Q: What does DFT (PBE) give for a neutral S vacancy defect in a sheet of WS$_2$ (tungsten sulfide) (cell size N$_{atoms}$ = 36)?
A: The EA is 4.37 eV.

Q: What does DFT (PBE) give for the (010) surface plane of orthorhombic LaTaO$_4$ (7.5 Å thick film)?
A: The EA is 3.02 eV.

Q: What does RPBE give for the (001) surface plane of diamond-cubic Ge (Fd-3m, cubic) (H-passivated thin film, t = 8.6 Å)?
A: The EA is 3.65 eV.

Task: estimate the DFT (PBEsol) result for the (110) surface plane of double perovskite LiBa$_2$ReO$_6$ (11.4 Å thick film).
Answer: EA 3.83 eV

Q: What does DFT (PBEsol) give for a sheet of Sn3SeS5 (remark: doubtful)?
A: The EA is 5.14 eV.

Q: What does DFT (PBE) give for the (11-20) surface plane of Sn$_2$CGe (R3m, rhombohedral) (3.9 Å thick film)?
A: The EA is 3.99 eV.

Task: estimate the r2SCAN+D3(BJ)-ATM result for an isolated sheet of MoSeTe (Pnma, orthorhombic) (3 monolayers).
Answer: EA 3.91 eV

Task: estimate the PBE0@PBE result for the (111) surface of diamond cubic Si (Fd-3m) (9.4 Å film, hydrogen-capped).
Answer: EA 3.10 eV

Task: estimate the DFT (PBEsol) result for the (110) surface plane of rutile (TiO$_2$) (13.0 Å thick film).
Answer: EA 5.37 eV
Experiment gives TiO2 (rutile, P42/mnm) an electron affinity of 4 eV (single crystal, vacuum-reduced n-type, derived using Au work function 4.9 eV, Au Schottky barrier height).

Q: What does DFT (PBE) give for the (010) surface plane of SnGeO$_4$ (Cmmm, orthorhombic) (10.0 Å thick film)?
A: The EA is 6.33 eV.

Task: estimate the r2SCAN meta-GGA result for the (110) surface plane of cubic GaP (5.8 Å thick film).
Answer: EA 4.97 eV
In the lab, the (110) surface of GaP (F-43m) shows an electron affinity of 3.45 eV (single crystal, (110) face, cleaved surface, approximate preliminary value, photoemission).

Task: estimate the DFT-LDA result for an isolated sheet of Sb$_6$Se$_2$Te$_7$ (C2/m, monoclinic) (1-layer).
Answer: EA 4.65 eV

Q: What does HSE06@PBE give for the (11-20) surface plane of Ga$_2$AlPAs$_2$ (P3m1, trigonal) (4.0 Å thick film)?
A: The EA is 3.40 eV.

Q: What does DFT (PBEsol) give for the (100) surface plane of YNbO$_4$ (yttrium niobium oxide) (P2$_1$, monoclinic) (5.2 Å thick film)?
A: The EA is 4.13 eV.

Q: What does DFT-LDA give for the (001) surface plane of rutile GeO$_2$ (8.7 Å thick film)?
A: The EA is 6.75 eV.

Task: estimate the DFT (PBE) result for a sheet of In2AlGaSe2Te2.
Answer: EA 4.54 eV

Task: estimate the r2SCAN+D3(BJ)-ATM result for a thin film exposing the (010) face of SnSiO$_4$ (approximately 10 Å in thickness, {110}-oriented with respect to the parent tetragonal axes).
Answer: EA 5.59 eV

Task: estimate the PBE+D3(BJ) result for the (11-20) surface plane of Ga$_2$BAs$_3$ (P3m1, trigonal) (3.9 Å thick film).
Answer: EA 3.75 eV

Q: What does DFT (PBEsol) give for the (010) surface plane of Al$_4$As$_3$Sb (Cm, monoclinic) (6.2 Å thick film)?
A: The EA is 5.13 eV.

Task: estimate the DFT (PBE) result for the (100) surface of TiWO5 (Pmn21) (7.6 Å film).
Answer: EA 4.70 eV

Q: What does r2SCAN+rVV10 give for the (010) surface plane of Ga$_2$Al$_2$P$_3$As (Cm, monoclinic) (3.9 Å thick film)?
A: The EA is 3.67 eV.

Q: What does HSE06@PBE give for the (10-10) surface of wurtzite AlN (P63mc) (10.8 Å film)?
A: The EA is 2.68 eV.
In experiments on AlN (P63mc), the electron affinity is 1.9 eV.

Task: estimate the HSEsol result for the (11-20) surface plane of AlGaMgO$_4$ (aluminum gallium magnesium oxide) (R3m, rhombohedral) (4.8 Å thick film).
Answer: EA 3.39 eV

Q: What does HSE06@PBE give for the (001) surface plane of scheelite-type AgReO$_4$ (5.7 Å thick film)?
A: The EA is 4.67 eV.

Task: estimate the DFT (PBE) result for the (11-20) surface plane of InAlPAs (R3m, rhombohedral) (4.1 Å thick film).
Answer: EA 3.63 eV

Q: What does r2SCAN meta-GGA give for an isolated sheet of α-GeSe (Pnma, orthorhombic) (3 monolayers)?
A: The EA is 3.62 eV.
When GeSe (Pnma) is measured, the electron affinity is 4.27 eV (ionisation energy less the band gap).

Task: estimate the r2SCAN meta-GGA result for the (11-20) surface of 9R-ZnS (R3m) (5.8 Å film).
Answer: EA 3.30 eV
Experiment gives ZnS (phase not stated) an electron affinity of 3.9 eV (300 K).

Q: What does HSE06@PBE give for the (11-20) surface plane of α-NaFeO2-type SrHfN$_2$ (8.2 Å thick film)?
A: The EA is 1.77 eV.

Q: What does DFT-LDA give for the (010) surface plane of WPSb (Cmc2$_1$, orthorhombic) (6.0 Å thick film)?
A: The EA is 4.75 eV.

Q: What does DFT (PBEsol) give for the (010) surface of InGaAl2S6 (Cm) (5.5 Å film)?
A: The EA is 4.19 eV.

Q: What does PBE+D3 give for the (10-11) surface plane of In$_2$S$_3$ (indium sulfide) (R-3c, rhombohedral) (8.2 Å thick film)?
A: The EA is 5.30 eV.

Q: What does r2SCAN+D3(BJ) give for a sheet of Janus SnSSe (P3m1) (4 layers) (remark: doubtful)?
A: The EA is 5.91 eV.